Simulation summary

TiGa3N4 (space group Pm-3m) by GGA-PBE -> lattice parameter a 4.302 Å, density ρ 6.531 g/cm^3, average distance from each atom to its closest neighbor 2.151 Å
AlIn₇As₈ (space group Pmm2, #25), (001) biaxial strain, ε = +1.5% by r²SCAN -> lattice parameter a 4.346 Å, cell length b 8.695 Å, length of lattice vector c 11.89 Å, density ρ 5.285 g/cm^3, average distance from each atom to its closest neighbor 2.606 Å, distance from arsenic to the closest atom in its first coordination shell 2.492 Å
NiMnCs₂I₆ (space group P-3m1, #164), uniaxially strained by -1.2% along [1-100] by GGA-PBE -> lattice parameter a 8.216 Å, length of lattice vector c 6.887 Å, density ρ 4.668 g/cm^3, average distance from each atom to its closest neighbor 3.062 Å, distance from manganese to the closest atom in its first coordination shell 2.875 Å, first-shell Mn bond distance (max.) 2.883 Å
L10 MnGa (space group P4/mmm), at 6 GPa by GGA-PBE -> lattice parameter a 2.688 Å, length of lattice vector c 3.587 Å, density ρ 7.985 g/cm^3, average distance from each atom to its closest neighbor 2.613 Å, distance from gallium to the closest atom in its first coordination shell 2.613 Å, first-shell Ga bond distance (max.) 2.688 Å
CoSc₃B₂C₂ (space group Imm2, #44), (010) biaxial strain, ε = -0.5% by GGA-PBEsol -> lattice parameter a 3.461 Å, cell length b 4.436 Å, length of lattice vector c 12.07 Å, density ρ 4.291 g/cm^3, average distance from each atom to its closest neighbor 1.908 Å, distance from cobalt to the closest atom in its first coordination shell 2.057 Å
NiTiO3 (space group R3c), +2% biaxial strain in the (0001) plane by r²SCAN -> lattice parameter a 5.105 Å, length of lattice vector c 13.59 Å, density ρ 5.023 g/cm^3, average distance from each atom to its closest neighbor 1.909 Å, distance from oxygen to the closest atom in its first coordination shell 1.872 Å, first-shell O bond distance (max.) 2.141 Å; vs lab value: NiTiO3 (R3c): a = 5.021, c = 13.84 Å (film, high-resolution X-ray diffraction); unstrained NiTiO3 (hexagonal, R-3): density 5 g/cm³ (298 K)
SnSi₃C₄ (space group Amm2, #38) by GGA-PBEsol -> lattice parameter a 3.199 Å, cell length b 6.418 Å, length of lattice vector c 9.074 Å, density ρ 4.474 g/cm^3, average distance from each atom to its closest neighbor 1.915 Å
Y2NP (space group R-3m), -1.6% uniaxial strain along [1-100] by GGA-PBEsol -> lattice parameter a 3.613 Å, length of lattice vector c 18.58 Å, density ρ 5.227 g/cm^3, average distance from each atom to its closest neighbor 2.530 Å, distance from yttrium to the closest atom in its first coordination shell 2.462 Å, first-shell Y bond distance (max.) 2.732 Å
GaIn₂ScN₄ (space group Cm, #8) by GGA-PBEsol -> lattice parameter a 12.52 Å, cell length b 3.428 Å, length of lattice vector c 5.939 Å, density ρ 5.898 g/cm^3, average distance from each atom to its closest neighbor 2.037 Å, angle between the a and c axes of the conventional cell 117.9 °
Sc3InAl2N6 (space group Cm), +0.75% biaxial strain in the (001) plane by GGA-PBEsol -> lattice parameter a 16.07 Å, cell length b 3.124 Å, length of lattice vector c 5.378 Å, density ρ 5.068 g/cm^3, average distance from each atom to its closest neighbor 2.147 Å, distance from indium to the closest atom in its first coordination shell 2.219 Å
PtNi (space group R-3m, #166), uniaxially strained by +2.4% along [0001] by GGA-PBEsol -> lattice parameter a 2.664 Å, length of lattice vector c 12.85 Å, density ρ 16.00 g/cm^3, average distance from each atom to its closest neighbor 2.637 Å, distance from nickel to the closest atom in its first coordination shell 2.637 Å, first-shell Ni bond distance (max.) 2.664 Å
Na6Cl5I (space group Cmmm) by GGA-PBEsol -> lattice parameter a 5.803 Å, cell length b 17.20 Å, length of lattice vector c 5.797 Å, density ρ 2.538 g/cm^3, average distance from each atom to its closest neighbor 2.800 Å
ZnCdAsCl (space group R3m, #160), P = 1 GPa by GGA-PBEsol -> lattice parameter a 4.111 Å, length of lattice vector c 20.27 Å, density ρ 4.839 g/cm^3, average distance from each atom to its closest neighbor 2.489 Å
GaInCu₂O₄ (space group P-3m1, #164) by GGA-PBE -> lattice parameter a 3.189 Å, length of lattice vector c 11.68 Å, density ρ 6.064 g/cm^3, average distance from each atom to its closest neighbor 1.927 Å
ZrN (space group P6₃/mmc, #194), (0001) biaxial strain, ε = -0.5% by GGA-PBE -> lattice parameter a 3.178 Å, length of lattice vector c 5.508 Å, density ρ 7.255 g/cm^3, average distance from each atom to its closest neighbor 2.294 Å, distance from nitrogen to the closest atom in its first coordination shell 2.294 Å, first-shell N bond distance (max.) 2.294 Å; vs lab value: unstrained ZrN (fcc, Fm-3m): density 7.32 g/cm³
Pb2SnNb3O9 (space group P-3m1), +0.8% biaxial strain in the (0001) plane by r²SCAN -> lattice parameter a 5.794 Å, length of lattice vector c 6.893 Å, density ρ 7.921 g/cm^3, average distance from each atom to its closest neighbor 2.189 Å, distance from tin to the closest atom in its first coordination shell 2.840 Å, first-shell Sn bond distance (max.) 2.897 Å
ZnCu₃ (space group Pmmm, #47) by GGA-PBEsol -> lattice parameter a 2.587 Å, cell length b 3.597 Å, length of lattice vector c 5.112 Å, density ρ 8.936 g/cm^3, average distance from each atom to its closest neighbor 2.535 Å
VNb₂N₃ (space group Cm, #8), uniaxially strained by +3% along [001] by GGA-PBE -> lattice parameter a 7.503 Å, cell length b 2.885 Å, length of lattice vector c 5.916 Å, density ρ 7.420 g/cm^3, average distance from each atom to its closest neighbor 2.163 Å, distance from vanadium to the closest atom in its first coordination shell 2.152 Å
Al₃TaHfC₄ (space group P-6m2, #187) by GGA-PBEsol -> lattice parameter a 3.292 Å, length of lattice vector c 21.68 Å, density ρ 7.973 g/cm^3, average distance from each atom to its closest neighbor 2.068 Å, distance from tantalum to the closest atom in its first coordination shell 2.224 Å, first-shell Ta bond distance (max.) 2.404 Å
Ge₃Si₃N₈ (space group C2, #5), uniaxially strained by +2.4% along [001] by GGA-PBEsol -> lattice parameter a 9.438 Å, cell length b 6.585 Å, length of lattice vector c 6.734 Å, density ρ 4.682 g/cm^3, average distance from each atom to its closest neighbor 1.768 Å, distance from germanium to the closest atom in its first coordination shell 1.835 Å
In2Ga2AlAs5 (space group R3m), -1% uniaxial strain along [1-100] by GGA-PBE -> lattice parameter a 4.159 Å, length of lattice vector c 51.50 Å, density ρ 4.944 g/cm^3, average distance from each atom to its closest neighbor 2.519 Å, distance from arsenic to the closest atom in its first coordination shell 2.471 Å, first-shell As bond distance (max.) 2.671 Å
alpha-WSi₂, (001) biaxial strain, ε = -1% by GGA-PBE -> lattice parameter a 3.196 Å, length of lattice vector c 7.895 Å, density ρ 9.884 g/cm^3, average distance from each atom to its closest neighbor 2.611 Å, distance from tungsten to the closest atom in its first coordination shell 2.611 Å, first-shell W bond distance (max.) 2.639 Å; vs lab value: unstrained WSi2 (C11b, I4/mmm): density 9870 kg/m³; unstrained WSi2 (tetragonal, I4/mmm): a = 3.212, c = 7.88 Å
Al₂Sc₄YN₇ (space group I4mm, #107) by GGA-PBE -> lattice parameter a 3.197 Å, length of lattice vector c 31.17 Å, density ρ 4.386 g/cm^3, average distance from each atom to its closest neighbor 2.110 Å, distance from nitrogen to the closest atom in its first coordination shell 2.009 Å, first-shell N bond distance (max.) 2.465 Å
SnSiO4 (space group Imm2), at 7.5 GPa by r²SCAN -> lattice parameter a 5.763 Å, cell length b 7.856 Å, length of lattice vector c 8.936 Å, density ρ 3.461 g/cm^3, average distance from each atom to its closest neighbor 1.672 Å, ⟨dNN⟩ (Sn site, 4-fold coordination) 1.913 Å